Calculated properties

Compound, Symmetry, Case, experiment, Theory, Remark, Result
NdRh3Ni3As4, "P-6m2, no. 187", -, -, PBE, -, a-axis lattice constant 7.068 Å; lattice parameter c 3.844 Å
ordered CdS0.5Se0.5, "I212121, no. 24", -, -, r2SCAN, -, longest S–neighbour distance in the first coordination sphere 2.561 Å
hexagonal La2O3, -, -, static permittivity 30 (approximate value), PBEsol, -, total (electronic + ionic) dielectric constant 26.2
δ-TaN, Fm-3m, -, -, WC, -, average DOS within approximately ±0.2 eV of the Fermi level 0.410 states/eV per atom; average Fermi velocity 9.671 10⁵ m/s
ordered PbSi0.5Ge1.5, "P3m1, no. 156", "(0001) biaxial strain, ε = +1%", -, PBE, -, a-axis lattice constant 4.376 Å; lattice parameter c 10.75 Å; crystal density 6.149 g/cm3; nearest-neighbor distance averaged over all atoms 2.636 Å; shortest Pb–neighbor distance in the first coordination shell 2.727 Å; longest Pb–neighbour distance in the first coordination sphere 2.762 Å
ordered Hf0.5Zr0.5Si0.5Ge0.5Te4, -, 2D form, -, optB88-vdW, -, mh* (harmonic average over directions) 0.220 m0
Ruddlesden–Popper Sr2FeO3F, -, "(001) biaxial strain, ε = +1%", -, r2SCAN, -, magnetic moment 0.69 μ_B/atom
Mg2ZnO3, "Pmmm, no. 47", at 4.5 GPa, -, PBEsol, without LO-TO splitting, highest optical phonon frequency at Γ 622 1/cm
CdGe2I6, "P-3m1, no. 164", +1.5% shear deformation between [11-20] and [1-100], -, rev-vdW-DF2, doubtful, electron band mass 0.63 m0
Al3AsSb2, "P3m1, no. 156", "uniaxially strained by +3% along [11-20], zero transverse strain", -, PET-OMat-S (machine-learned potential), -, energy relative to the unstrained structure 6.988 meV/atom; axial stress under uniaxial loading (tensile positive) 2.612 GPa
HgGa2S4, "Ama2, no. 40", "(001) biaxial strain, ε = -1.2%", "unstrained HgGa2S4 (thiogallate, I-4): smallest direct gap 2.84 eV (300 K, optical)", HSE06@PBE, -, theoretical direct band gap 1.630 eV
HfCl4, "P2/c, no. 13", under uniaxial strain of -0.5% in the [001] direction, -, HSE06@PBE, -, theoretical VBM–CBM gap 5.38 eV
α-Hg2MoO4, "C2/c, no. 15", "uniaxially strained by +2.4% along [001], zero transverse strain", -, LDA, -, electron band mass 0.55 m0
Mo6C5, "C2/m, no. 12", "(001) biaxial strain, ε = +0.8%", -, LAK, -, average volume per atom 11.8 A^3/atom
GaBNP, Pmn21, -, -, HSE06, -, theoretical direct band gap 2.503 eV
ordered Sn0.5Ge0.5O2, "I-4m2, no. 119", under uniaxial strain of -1.2% in the [001] direction, -, GW (G0W0@PBE), -, theoretical VBM–CBM gap 2.66 eV
SiO2, C2, -2% uniaxial strain along [010], -, optB88-vdW, doubtful, mh* (harmonic average over directions) 4.763 m0
wurtzite BP, -, "(0001) biaxial strain, ε = -2%", "unstrained BP (zincblende, F-43m): electronic permittivity 8.6", PBEsol+D3(BJ), -, average electronic part of the relative permittivity 9.340
NiFe, P-6m2, -, "NiFe (alloy, Fm-3m): saturation moment per atom 1.64 μB (magnetic induction)", WC, -, magnetic moment 1.60 μ_B/atom
Pd4Ni3, "R-3m, no. 166", -, -, MACE-MPA-0 (machine-learned potential), -, E_form 0.06 eV atom⁻¹
ordered Co2Hf0.5Zr0.5Si2, "Cmmm, no. 65", "(001) biaxial strain, ε = +1.5%", -, PBEsol, "doubtful: the k-mesh, or the interpolation on it, may be too coarse", average DOS within approximately ±0.2 eV of the Fermi level 0.528 states/eV per atom
NiCo2Se4, "Fd-3m, no. 227", -, -, PBEsol, -, average volume per atom 16.4 A^3/atom
TiVW, Imma, -, -, PBE, -, crystal density 9.711 g/cm3; nearest-neighbor distance averaged over all atoms 2.705 Å; a-axis lattice constant 5.082 Å; b lattice parameter 5.238 Å; lattice parameter c 7.263 Å; mean bond length between the Ti site and its 16 nearest neighbours 3.054 Å
MgSn3, "P63/mmc, no. 194", -, -, PET-OMAD-S (machine-learned potential), -, average volume per atom 24.9 A^3/atom
cubic perovskite PbSnO3, Pm-3m, -, -, MACE-MPA-0 (machine-learned potential), -, "polycrystalline longitudinal sound velocity 5.307 km/s; speed of sound (shear waves, polycrystal) 2.931 km/s; Debye temperature from elastic wave velocities 403.6 K"
Fe3Co2Mn7, P-4m2, -, -, MACE-MPA-0 (machine-learned potential), -, bulk modulus 135 GPa
CoBC, "P-6m2, no. 187", at 6 GPa, -, PBEsol, -, magnetic moment 0.53 μ_B/atom
PtNi7Si4, "Pmm2, no. 25", -, -, PBEsol, -, average DOS within approximately ±0.4 eV of the Fermi level 0.524 states/eV per atom
PdNi3GeSi3, "Pm, no. 6", -, -, PET-OMat-S (machine-learned potential), -, average volume per atom 13.3 A^3/atom
InGaAlN3, "P3m1, no. 156", -, -, PBE, -, electron band mass 0.14 m0
CdHgS2, P-4m2, -, -, GW (G0W0@PBE), -, theoretical direct band gap 0.725 eV
Cu4SSe, Amm2, -, -, PBE, -, a-axis lattice constant 7.269 Å; b lattice parameter 4.044 Å; lattice parameter c 7.304 Å; crystal density 5.649 g/cm3; nearest-neighbor distance averaged over all atoms 2.274 Å